Computed values

[r²SCAN] ScBN2 in C2/m, No. 12: minimum first-shell distance around N = 1.412 angstrom, maximum distance from N to its first-shell neighbors = 1.565 angstrom
[LDA] Zr3VCN3 in P4/mmm, No. 123 (remark: not the ground state): density of states within about 0.2 eV of the Fermi energy = 0.544 states/eV per atom, spin polarization ratio near the Fermi energy = 28.53 %, maximum local spin moment = 0.812 Bohr magnetons
[rVV10] C10H6I6N2O2 in P-1, No. 2: lowest zone-center optical phonon frequency (negative if imaginary) = 24.34 cm⁻¹
[r²SCAN] Mg4Sn2STe5 in P3m1, No. 156: formation energy per atom = -0.8 eV per atom
[LDA] MnS6F2 in C2/m, no spin: E − E_FM (FM-initialized reference) = 1036 meV per Mn atom
[PBEsol+DMFT] SrTiH4 in R-3m, No. 166, 2 GPa: maximum dynamically screened moment of a d shell in the paramagnetic state = 0.569 Bohr magnetons, largest instantaneous d-electron local moment = 1.770 Bohr magnetons, m*/m_band = 1.639
[optB88-vdW] PuRhGa in P-62m, No. 189 (remark: not the ground state): density of states within about 0.2 eV of the Fermi energy = 2.404 states/eV per atom, spin polarization ratio near the Fermi energy = 69.56 %, maximum local spin moment = 4.971 Bohr magnetons
[GGA-PBEsol] cubic lead titanate (remark: doubtful): conduction-band effective mass = 0.64 m_0
[GFN1-xTB (tight binding)] Ge6Si3C in I-4m2: V/N = 21 Å3/atom
[LAK] Cu3Au-type Pd3Sn: calculated band gap = 0.0 eV
[GGA-PBEsol] CsInBr3 in R-3: lattice parameter along the a axis = 8.102 angstrom, c-axis length = 19.30 angstrom, mass per unit volume = 4.427 g/cm^3, mean nearest-neighbor separation = 2.937 angstrom
[r²SCAN] In4Pd6SnPb in C2/m, No. 12: minimum first-shell distance around Pd = 2.738 angstrom, maximum distance from Pd to its first-shell neighbors = 3.579 angstrom
[MACE-MPA-0 (machine-learned potential)] CaNi2AlAs in I-4m2: V/N = 17 Å3/atom
[r2SCAN+rVV10] MnGeO2 in Cmc21, -2% biaxial strain in the (010) plane: conduction-band effective mass = 0.82 m_0
[r²SCAN] ZrTi2VC4 in C2/m, No. 12, (001) plane strained biaxially by -2.4%: V/N = 10 Å3/atom
[GGA-PBEsol] Ti4PbSiN2 in P-6m2, No. 187, using the Ti4SnSiN2 cell parameters: calculated band gap = 0.0 eV
[PBEsol+DMFT] Ti2Co4CuRh in P4/mmm, No. 123, 10 GPa: maximum dynamically screened moment of a d shell in the paramagnetic state = 0.295 Bohr magnetons, largest instantaneous d-electron local moment = 1.621 Bohr magnetons, m*/m_band = 1.494
[rev-vdW-DF2] In2Zn2O5 in P-3m1: V/N = 12 Å3/atom
[PET-MAD-S 1.6 (machine-learned potential)] ordered Pt3Al0.5In0.5 in P4/mmm, No. 123, P4/mmm ordered phase, 33% dissimilar pairs: E − E(Fm-3m ordering) = -18.72 meV atom⁻¹
[HSE] ScB4Sb5 in I-4: calculated direct band gap = 1.800 eV, hole effective mass (harmonic mean over directions) = 0.397 m_0
[r²SCAN] LuZnSn in P63/mmc, No. 194: V/N = 21 Å3/atom
[rVV10] C2N2O6S2 in C2/c, No. 15, 3 GPa: calculated band gap = 3.6 eV
[r2SCAN+D3(BJ)] ZrTaSe2Te2 in P-3m1, No. 164, 1.5 GPa: V/N = 25 Å3/atom
[GGA-PBEsol] InSb in R-3m: V/N = 28 Å3/atom [experiment: InSb (F-43m): volume = 34.12 Å³/atom (diffraction)]